## InTe (Fm-3m), Ag substituting for In, 1 in 16
r2SCAN results
electronic density of states near the Fermi level (within about 0.4 eV): 0.393 states/eV per atom

## Cu2SnSiF12 (P-1)
r2SCAN results
average electron effective mass: 5.27 m0

## Al<sub>2</sub>W<sub>3</sub>Zr<sub>3</sub>C<sub>4</sub> (P-3m1), point defect C<sub>Al</sub><sup>×</sup>, 48-atom cell, from the pure elements
PET-MAD-S 1.6 (machine-learned potential) results
energy of formation: 4.06 eV

## LuFrSe<sub>2</sub> (R-3m)
PBEsol results
B<sub>0</sub>: 40 GPa

## GaIn<sub>5</sub>Se<sub>6</sub> (P3m1), point defect Al<sub>In</sub> (site 2 of 5), 1 in 20
MACE-MPA-0+D3(BJ) (machine-learned potential) results
substitution energy: -0.28 eV

## L12 TaIr3 (Pm-3m), Rh substituting for Ir, 1 in 24
r²SCAN+SOC results
electronic density of states near the Fermi level (within about 0.4 eV): 0.383 states/eV per atom

## NbV2Mo (P4/mmm)
r2SCAN results
electronic density of states near the Fermi level (within about 0.4 eV): 1.242 states/eV per atom

## Al<sub>2</sub>Ga<sub>3</sub>Sr<sub>3</sub> (P2<sub>1</sub>/m), point defect Ga<sub>Al</sub><sup>×</sup>, 32-atom cell, from the pure elements
PET-OMAD-S (machine-learned potential) results
energy of formation: -0.33 eV

## CdBa<sub>2</sub>Te<sub>3</sub> (Pnma), point defect V<sub>Te</sub><sup>×</sup> (site 3 of 3), 48-atom cell, from the pure elements
HSE06 results
remark: doubtful: it includes the strain energy of another functional's geometry
energy of formation: 2.49 eV

## PtS (P4<sub>2</sub>/m), point defect W<sub>Pt</sub> (site 3 of 3), 1 in 16
SCAN+rVV10 results
total spin magnetic moment of the cell: 3.928 μB
maximum spin magnetic moment on a single atom: 2.280 μB

## Mg19Sn2In3 (P1), middle pair
HSE06 results
remark: doubtful: it includes the strain energy of another functional's geometry
pair association energy (negative favors association): 0.005 eV

## Ni<sub>2</sub>CoMn (I4/mmm), (100) face, 3.5 Å film
PBEsol results
electronic density of states near the Fermi level (within about 0.2 eV): 1.243 states/eV per atom
spin polarization P close to the Fermi level: -66.84 %
maximum spin magnetic moment on a single atom: 3.808 μB

## defect chalcopyrite Ga<sub>2</sub>MnSe<sub>4</sub>
PBEsol+U results
maximum spin magnetic moment on a single atom: 4.525 μB
experiment: ordered moment 4.8 μB (for Mn, neutron powder diffraction at 4.2 and 3 K)

## TiCr<sub>2</sub>NiO<sub>6</sub> (R3), point defect Bi<sub>Ti</sub>, 1 in 4
GW (G₀W₀@HSE06) results
theoretical energy separation between the highest filled and lowest empty states: 2.293 eV

## Co<sub>3</sub>Fe<sub>4</sub>Mn (R-3m), point defect Cr<sub>Mn</sub>, 1 in 4
r²SCAN+rVV10 results
electronic density of states near the Fermi level (within about 0.4 eV): 0.448 states/eV per atom
spin polarization P close to the Fermi level: -4.57 %
total spin magnetic moment of the cell: 73.16 μB
maximum spin magnetic moment on a single atom: 3.273 μB

## W<sub>3</sub>Ta<sub>4</sub> (I4/mmm)
BEEF-vdW results
electronic density of states near the Fermi level (within about 0.4 eV): 0.850 states/eV per atom